Simulation summary

[MACE-MPA-0 (machine-learned potential)] SrCu2O3 (Pmmn, #59): heat of formation = -1.5 eV per atom
[HSE06] B20 CoSi: calculated band gap = 0.0 eV
[HISS] BaNi2Ge (P63/mmc): volume = 20 Å3/atom
[r2SCAN] YOF (P63/mmc, #194): heat of formation = -4.0 eV per atom; vs lab value: YOF (R-3m): formation enthalpy = -1235 kJ/mol (powder, 298 K, oxide melt drop solution calorimetry)
[HSE06] In2CN2O2 (P-3m1): calculated band gap = 3.4 eV
[SevenNet-0 (machine-learned potential)] Mg4RhPd2Ag (R-3m, #166) (remark: without LO-TO splitting): ω_max(Γ) = 248 cm-1
[r2SCAN] Sr2HfNiO6 (P4/mmm, #123), -0.75% biaxial strain in the (110) plane: a-axis lattice constant = 4.011 Å, lattice parameter c = 7.705 Å, density = 6.812 g cm⁻³, mean nearest-neighbour distance = 2.081 Å, shortest center-to-vertex distance in the Sr coordination polyhedron = 2.675 Å, maximum first-shell bond length around strontium = 2.891 Å
[r²SCAN+rVV10] Ge2Bi2S5 (P-3m1), P-3m1 order with 14% unlike pairs: heat of formation = -0.3 eV per atom
[SevenNet-l3i5 (machine-learned potential)] TiTa2SiC4 (R3m, #160): incompressibility = 256 GPa
[HSE06] MgPd5Al4 (P4/mmm): N(E) within ~0.2 eV of E_F = 0.270 states/eV per atom
[r2SCAN] MgZrRhIn (F-43m, #216): incompressibility = 124 GPa
[LAK] sinoite (Si2N2O), +3.6% shear strain between [100] and [010]: direction-averaged hole mass m_h (harmonic mean) = 2.400 m₀
[PBEsol] TaMoCN (P3m1, #156), -0.5% biaxial strain in the (0001) plane: volume = 10 Å3/atom
[MACE-MPA-0 (machine-learned potential)] InAl4PSb4 (R3m, #160) (remark: without LO-TO splitting): ω_max(Γ) = 381 cm-1
[r2SCAN] W3Si2 (P4/mbm, #127), +2% biaxial strain in the (001) plane: calculated band gap = 0.0 eV
[rev-vdW-DF2] TaNb2MoCo8 (P3m1, #156), at 2.5 GPa: net magnetic moment μ = 0.1 μB/atom
[PBEsol] NiPbH6 (R-3m, #166), +2.4% biaxial strain in the (10-10) plane, other dimensions held: strain energy = 3.172 meV/atom, mean in-plane normal stress in the tension-positive convention = 2.505 GPa
[HSE06] L12 Fe3Ga (Pm-3m): N(E) within ~0.2 eV of E_F = 0.353 states/eV per atom, electron spin polarization in an energy window around E_F = -34.16 %, largest local spin magnetic moment μ_spin = 2.799 μ_B; vs lab value: Fe3Ga (Fm-3m): ordered moment = 2.18 μB (for Fe, 298 K, site D)
[RPA@r²SCAN] LaTlInBiSe4 (P2/m): heat of formation = -1.0 eV per atom
[PET-OMAD-S (machine-learned potential)] Pt2Zn4AlSi (P-6m2, #187): elastic stiffness constant C44 = 30.38 GPa, Poisson's ratio (Hill) = 0.343, polycrystalline longitudinal sound velocity = 4.474 km s⁻¹, transverse wave speed c_T in a polycrystalline solid = 2.187 km s⁻¹, Θ_D (elastic) = 296.0 K
[r2SCAN] Ti2Pd3NiGe3 (Amm2, #38), +1.5% biaxial strain in the (001) plane: N(E) within ~0.2 eV of E_F = 0.874 states/eV per atom, strain energy = 4.554 meV/atom, mean in-plane normal stress in the tension-positive convention = 3.274 GPa
[r2SCAN] SrCo2O3 (Cmmm, #65), +2.25% shear strain between [001] and [010] (remark: doubtful): largest local spin magnetic moment μ_spin = 1.239 μ_B
[r²SCAN+rVV10] La2Pt8NiPd (P-6m2, #187): N(E) within ~0.4 eV of E_F = 0.688 states/eV per atom
[LDA] Mg2ZnO3 (I4/mmm), +0.5% biaxial strain in the (100) plane (remark: doubtful): direction-averaged hole mass m_h (harmonic mean) = 0.804 m₀